First-principles data

* Zr2TiCN2 in P3m1, +2.4% shear strain between [0001] and [1-100]: DFT-HSE06 mean density of states in a window of roughly ±0.2 eV centred on EF 0.242 states/eV per atom
* Pu-Ga compound PuGa2 in P6/mmm: DFT-r2SCAN (remark: doubtful) frequency of the lowest Γ-point optical mode (negative values denote imaginary frequencies) 48.67 cm⁻¹
* Co-Sn compound Co2Sn3 in P-4c2, (001)-plane biaxial strain: +2%: DFT-r2SCAN mean density of states in a window of roughly ±0.4 eV centred on EF 0.497 states/eV per atom, spin polarization near EF -25.69 %, maximum local spin moment 1.078 μB
* Sr-In compound SrIn in Pm-3m: DFT-r2SCAN cell volume per atom 33.5 A^3/atom
* MnCu14Ge (manganese copper germanide) in P4/mmm: DFT-HSE06 ΔHf -0.01 eV atom⁻¹
* Pb2CdSn3S6 (lead cadmium tin sulfide) in C2/m, -1% [100] uniaxial strain: DFT-HSE06 calculated bandgap 0.62 eV
* BaAu2HfSe4 (barium gold hafnium selenide) in I222: SCAN (remark: doubtful: it includes the strain energy of another functional's geometry) ΔHf -1.13 eV atom⁻¹
* La3SnC2 in I4/mmm: HSE12 calculated bandgap 0.00 eV
* Cr-Rh compound CrRh in Amm2: DFT (LDA) (remark: doubtful: it includes the strain energy of another functional's geometry) ΔHf -0.05 eV atom⁻¹
* Cd-Al compound Cd5Al2 in C2/c: WC (remark: doubtful) mean density of states in a window of roughly ±0.4 eV centred on EF 0.353 states/eV per atom
* Cu2Cr3NbS8 (copper chromium niobium sulfide) in R-3m: DFT-PBEsol total magnetic moment per atom 0.54 μB/atom
* Ta-Cu compound TaCu2 in Fmmm: RPA@r2SCAN ΔHf 0.12 eV atom⁻¹
* Mn5Si3 in P63/mcm: DFT-PBEsol cell volume per atom 10.9 A^3/atom; vs experiment: volume 12.38 Å³/atom (diffraction)
* V-W compound V3W5 in Im-3m, under uniaxial strain of +2.4% in the [111] direction, other dimensions fixed: DFT-PBEsol (remark: doubtful) E_strained − E_unstrained 10.10 meV per atom
* AsSe2 in R-3m: rVV10 ΔHf 0.03 eV atom⁻¹
* Ga2Al5P4As3 in R3m, under biaxial strain of +1.5% in the (10-10) plane, other dimensions fixed: DFT-HSE06 average distance from each atom to its closest neighbor 2.413 Å, distance from arsenic to the closest atom in its first coordination shell 2.440 Å, longest center-to-vertex distance in the As coordination polyhedron 2.488 Å
* BaSrCa2P2O in I4mm: MACE-MPA-0+D3(BJ) (machine-learned potential) ΔHf -1.79 eV atom⁻¹
* LaFCl2 in P63/mmc, +1.6% biaxial strain in the (0001) plane: vdW-DF-C09 (remark: doubtful: it relaxed to a cell whose proportions differ from the given one's by over 8%) cell volume per atom 22.8 A^3/atom
* C12H24N2S2 in P-1: DFT (LDA) electron band mass 3.40 m0
* B6P2AsSb3 in P3m1: r2SCAN0 calculated bandgap 1.50 eV
* Ta3WSe6 in R3: PET-OMAD-S (machine-learned potential) cell volume per atom 19.5 A^3/atom
* Mg-Ga compound MgGa2 in I4/mmm: SCAN (remark: doubtful: it includes the strain energy of another functional's geometry) ΔHf -0.07 eV atom⁻¹; vs experiment: MgGa2 (phase not stated): formation enthalpy -34.2 kJ/mol (referred to solid Mg and solid Ga)
* BeAu2GeSe4 in Ama2: MACE-MPA-0 (machine-learned potential) cell volume per atom 24.0 A^3/atom
* Ti-Nb-Cu compound Ti2NbCu12 in I4/m, at p = 10 GPa: DFT-HSE06 mean density of states in a window of roughly ±0.4 eV centred on EF 0.425 states/eV per atom